Simulation summary

compound & space group & system & theory & remark & maximum zone-center phonon frequency (no LO-TO splitting) [1/cm] & expt. \\
\hline
tetragonal Al$_{2}$AsSb & P$\bar{4}$m2, No. 115 & (001) biaxial strain, ε = +2% & SevenNet-l3i5 (machine-learned potential) & without LO-TO splitting & 318 & - \\
tetragonal CrO$_{6}$W & P4mm, No. 99 & - & PET-OMat-S (machine-learned potential) & doubtful: it relaxed to a cell whose proportions differ from the given one's by over 8%; without LO-TO splitting & 982 & - \\
orthorhombic H$_{2}$LiN & Fddd, No. 70 & - & PBE+D3(BJ) & without LO-TO splitting & 3418 & H2LiN (tetragonal lithium amide, I-4): highest zone-centre phonon 3324 cm⁻¹ (powder, Raman microscopy) \\
monoclinic GeO$_{6}$SiSn & P2, No. 3 & - & SevenNet-l3i5 (machine-learned potential) & without LO-TO splitting & 1060 & - \\
hexagonal AlTi & P$\bar{6}$m2, No. 187 & (11$\bar{2}$0) biaxial strain, ε = +1.6% & GGA-PBEsol & without LO-TO splitting & 325 & - \\
orthorhombic AsIn$_{5}$P$_{4}$ & Imm2, No. 44 & - & GFN1-xTB (tight binding) & without LO-TO splitting & 346 & - \\
hexagonal MoNbS$_{2}$Se$_{2}$ & P$\bar{6}$m2, No. 187 & - & GFN1-xTB (tight binding) & without LO-TO splitting & 340 & - \\
cubic Laves phase LuAl2 & Fd-3m & - & r²SCAN & without LO-TO splitting & 431 & - \\
LuSiGeNbO8 & I-4m2 & - & DFT-LDA & without LO-TO splitting & 1045 & - \\
rhombohedral C & R$\bar{3}$m, No. 166 & (0001) biaxial strain, ε = +1.6% & rev-vdW-DF2 & without LO-TO splitting & 1470 & unstrained C (diamond, Fd-3m): highest zone-centre phonon 1332 cm⁻¹ (single crystal, T2g, Raman) \\
PbSnSe2 & R-3m & - & r²SCAN & without LO-TO splitting & 142 & - \\
trigonal Mo$_{3}$S$_{5}$Se$_{3}$Sn & P3m1, No. 156 & - & GFN1-xTB (tight binding) & doubtful: it relaxed to a cell whose proportions differ from the given one's by over 8%; without LO-TO splitting & 388 & - \\
GaP & - & - & DFT-LDA & without LO-TO splitting & 366 & highest zone-centre phonon 364.2 cm⁻¹ (far-infrared ellipsometry) \\
GaInO3 & R32 & - & GGA-PBEsol & without LO-TO splitting & 622 & - \\
cubic Al$_{3}$Ni$_{4}$Ti & Im$\bar{3}$m, No. 229 & - & PET-OMat-S (machine-learned potential) & without LO-TO splitting & 336 & - \\
tetragonal NbP & I4$_{1}$md, No. 109 & (001) biaxial strain, ε = -1% & GGA-PBE & without LO-TO splitting & 384 & unstrained NbP (I41md): highest zone-centre phonon 391 cm⁻¹ (single crystal, Raman at room temperature) \\
tetragonal MgPd$_{2}$Ti & P4/mmm, No. 123 & - & GGA-PBEsol & without LO-TO splitting & 278 & - \\
tetragonal CaInP$_{2}$Rb & P$\bar{4}$m2, No. 115 & (001) biaxial strain, ε = -2.4% & GGA-PBEsol & without LO-TO splitting & 331 & - \\
tetragonal O$_{4}$TiZr & I$\bar{4}$m2, No. 119 & (001) in-plane biaxial strain of -3%, no out-of-plane cell relaxation & GGA-PBE & without LO-TO splitting & 734 & unstrained O4TiZr (zirconium titanate, Zr/Ti disordered, Pbcn): highest zone-centre phonon 790 cm⁻¹ (powder, Raman spectroscopy) \\
hcp Zn & P6$_{3}$/mmc, No. 194 & (11$\bar{2}$0) biaxial strain, ε = +0.75% & vdW-DF & without LO-TO splitting & 221 & unstrained Zn (hcp, P63/mmc): highest zone-centre phonon 4.57 THz (80 K, Γ3+ mode) \\
β-N$_{4}$Sn$_{3}$ & - & - & MACE-MPA-0+D3(BJ) (machine-learned potential) & without LO-TO splitting & 730 & - \\
monoclinic Cu$_{2}$In$_{2}$S$_{3}$Se & C2, No. 5 & - & GGA-PBEsol & without LO-TO splitting & 311 & - \\
rhombohedral CdSeTeZn & R3m, No. 160 & - & Stillinger-Weber (force field) & without LO-TO splitting & 301 & - \\
cubic Mg$_{2}$O$_{6}$TiZr & Fm$\bar{3}$m, No. 225 & - & SevenNet-l3i5 (machine-learned potential) & without LO-TO splitting & 927 & - \\
HfTe$_{2}$ & - & atomically thin sheet & GGA-PBE & without LO-TO splitting & 178 & - \\
cubic perovskite BaRuO3 & Pm-3m & at 4 GPa & r²SCAN & doubtful; without LO-TO splitting & 505 & BaRuO3 (9-layer polytype, R-3m) at ambient pressure: highest zone-centre phonon 625 cm⁻¹ (single crystal, 300 K, Raman scattering) \\
hexagonal-diamond Ge & P63/mmc & - & PET-MAD-S 1.6 (machine-learned potential) & without LO-TO splitting & 290 & highest zone-centre phonon 299 cm⁻¹ (4-layer polytype, powder, Raman) \\
rhombohedral CdTe$_{2}$Zn & R3m, No. 160 & (0001) biaxial strain, ε = +1% & DFT-LDA & without LO-TO splitting & 183 & - \\
monoclinic BiSbTe$_{4}$Tl$_{2}$ & C2/m, No. 12 & - & PET-OMat-S (machine-learned potential) & without LO-TO splitting & 122 & - \\
hexagonal C$_{2}$SiTi & P6$_{3}$mc, No. 186 & -4.5% [1$\bar{1}$00] uniaxial strain, lateral dimensions fixed & SevenNet-l3i5 (machine-learned potential) & without LO-TO splitting & 792 & - \\
trigonal AlBN$_{2}$ & P3m1, No. 156 & (0001) biaxial strain, ε = -3% & GGA-PBEsol & without LO-TO splitting & 1030 & - \\
orthorhombic Co$_{4}$MoTi & Pmma, No. 51 & - & PET-OMat-S (machine-learned potential) & without LO-TO splitting & 379 & - \\